First-principles data

MnNi4Cu3 (P4/mmm, No. 123) | mBEEF | magnetic moment 0.67 μB per atom
HfFeIr2Co2Ga2 (P-4m2, No. 115) | r²SCAN-L | density of states within about 0.4 eV of the Fermi level 0.449 states/eV per atom | spin polarisation near the Fermi level -34.46 % | largest spin moment on one atom 2.723 μB
CoNiPdInSb (Pmm2), 1 + 1 superlattice | DFT (PBEsol) | mean distance from Pd to its 11 nearest neighbours 2.771 Å
HfZrCoNi (Amm2, No. 38) | HISS | density of states within about 0.4 eV of the Fermi level 0.544 states/eV per atom
chalcopyrite copper gallium diselenide (I-42d, No. 122) | DFT (PBEsol) | volume 21.5 Å³ per atom; vs measured: volume = 21.76 Å³/atom (293 K, diffraction)
Al2AsP (P-3m1, No. 164), 2/2 superlattice | HSE06 hybrid DFT | volume 16.9 Å³ per atom
NbCu2 (Fd-3m, No. 227) | HSE06 hybrid DFT | calculated band gap 0.00 eV
LiMgPdSn-type MnFeCoGa, 1/1 superlattice | r2SCAN meta-GGA | magnetic moment 1.65 μB per atom; vs measured: MnFeCoGa (F-43m): saturation moment per atom = 0.8025 μB (5 K, SQUID magnetometry)
Co2Ni3Pt3Al4 (Pm, No. 6), 1/1 superlattice | DFT (PBEsol) | mean distance from Ni to its 12 nearest neighbours 2.593 Å | mean distance from Pt to its 12 nearest neighbours 2.663 Å
Sn3Te (P4/mmm, No. 123) | HSE06 hybrid DFT (remark: doubtful: it includes the strain energy of another functional's geometry) | formation energy -0.02 eV per atom
Cs5KSbAs (P-6m2, No. 187), 1/1 superlattice | r2SCAN meta-GGA | volume 50.9 Å³ per atom
lanthanum sulfide (P2_1/m, No. 11) | r2SCAN meta-GGA | onset of strong absorption (10 per μm) 3.052 eV | reflectance at 589 nm 22.59 % | refractive index at 589 nm 2.811 | extinction coefficient at 589 nm 0.041 | refractive index at 193 nm 2.175 | extinction coefficient at 193 nm 1.860; vs measured: La2S3 (phase not stated): refractive index = 2.85 (at 589 nm, only one index listed)
TiPt2S6 (R-3, No. 148) | HSE06+D3 | density 5.956 g/cm³ | mean distance to the nearest neighbour 2.382 Å | lattice constant a 5.972 Å | lattice constant c 17.07 Å | mean distance from S to its 3 nearest neighbours 2.393 Å
LiTaFeSn (F-43m, No. 216) | r2SCAN meta-GGA | formation energy -0.07 eV per atom
NiIrGe2 (Pmc2_1, No. 26), 1/1 superlattice | r2SCAN meta-GGA | density 11.35 g/cm³ | mean distance to the nearest neighbour 2.391 Å | lattice constant a 3.522 Å | lattice constant b 6.030 Å | lattice constant c 5.460 Å | mean distance from Ni to its 10 nearest neighbours 2.619 Å
L10 NiFe | DFT (PBEsol) | magnetic moment 1.58 μB per atom; vs measured: NiFe (alloy, Fm-3m): saturation moment per atom = 1.64 μB (magnetic induction)
Na2ZnFeF6 (C2/m, No. 12), 1/1 superlattice | HSE06 hybrid DFT | calculated band gap 3.14 eV
Ni6SnSb (Fm-3m, No. 225), 1/1 superlattice | vdW-DF3-opt1 | density of states within about 0.4 eV of the Fermi level 0.625 states/eV per atom
Cu3In (Pmmn, No. 59) | TM | density of states within about 0.4 eV of the Fermi level 0.320 states/eV per atom
TiMnCoGa (F-43m, No. 216) | optB88-vdW | calculated band gap 0.00 eV
CaLaCu2Si2Ge2 (Cm), 2 + 2 superlattice | HISS | calculated band gap 0.00 eV
xenotime-type gadolinium arsenate | DFT (PBEsol) | density 6.092 g/cm³ | mean distance to the nearest neighbour 1.803 Å | lattice constant a 7.138 Å | lattice constant c 6.338 Å | mean distance from As to its 4 nearest neighbours 1.699 Å; vs measured: a = 7.138, c = 6.353 Å (zircon)
HfTiCr4 (F-43m, No. 216), 1/1 superlattice | DFT (PBEsol) | calculated band gap 0.00 eV
TiRh4ZnCdAl (P4/mmm, No. 123), 3/3 superlattice | r2SCAN meta-GGA | density of states within about 0.4 eV of the Fermi level 0.260 states/eV per atom